First-principles data

With TASK, we obtain for NaBaAgSnS4 (I-4) a theoretical band gap of 2.41 eV.
Calculations on CdBaOSe (P6_3mc, No. 186) with AM05 yield a theoretical band gap of 1.60 eV.
Calculations on SnCu2Rh (C2/m, No. 12) with optPBE-vdW yield a theoretical band gap of 0.00 eV.
With DFT-r2SCAN, we obtain for Ru2V (Immm, No. 71) (-0.8% equibiaxial strain in (100)) a theoretical band gap of 0.00 eV.
With DFT-r2SCAN, we obtain for Pb2ScNbO6 (PSN) (P4/mmm, No. 123) (using the Pb2AlNbO6 cell parameters) a theoretical band gap of 1.48 eV. Experimentally, unstrained Pb2ScNbO6 (alloy, Pm-3m) has a band gap of 3.2 eV (optical absorption edge).
With HSEsol, we obtain for Zn3CdO4 (R3m, No. 160) (using the MgZn3O4 cell parameters) a theoretical band gap of 1.57 eV. Experimentally, Zn3CdO4 (alloy, P63mc) has a band gap of 2.46 eV (film, near-band-edge luminescence).
Calculations on TaSTe (F-43m, No. 216) with SCAN yield a theoretical band gap of 0.00 eV.
With DFT-HSE06, we obtain for Bi2YLa (R-3m, No. 166) (+0.5% equibiaxial strain in (10-10)) a theoretical band gap of 0.00 eV.
Calculations on PtS2Cl6 (P-1, No. 2) (under 4 GPa pressure) with N12 yield a theoretical band gap of 1.65 eV.
Calculations on Al2BP3 (P3m1, No. 156) (under 4.5 GPa pressure) with DFT-HSE06 yield a theoretical band gap of 1.67 eV.
With r2SCAN0, we obtain for MgHgS2 (C2/m) (on the lattice of MgHgSe2) a theoretical band gap of 3.44 eV.
With DFT-HSE06, we obtain for alpha-Ti (P63/mmc) a theoretical band gap of 0.00 eV. Experimentally, it has a band gap of 0 eV (a metal, no gap).
Calculations on AgPd2W (P4/mmm, No. 123) (-0.75% equibiaxial strain in (001)) with DFT-PBEsol yield a theoretical band gap of 0.00 eV.
With DFT (LDA), we obtain for AgYSe2 (C2/m, No. 12) ((010)-plane biaxial strain: +1%, cell clamped out of plane) a theoretical band gap of 1.51 eV.
Calculations on Cr2Ta2C3 (C2/m) (+3% biaxial strain in the (010) plane) with MS-PBEl yield a theoretical band gap of 0.00 eV.
With r2SCAN+D3(BJ)-ATM, we obtain for SnZnKRb (P2_1/m, No. 11) (+3.6% equibiaxial strain in (001)) a theoretical band gap of 0.60 eV.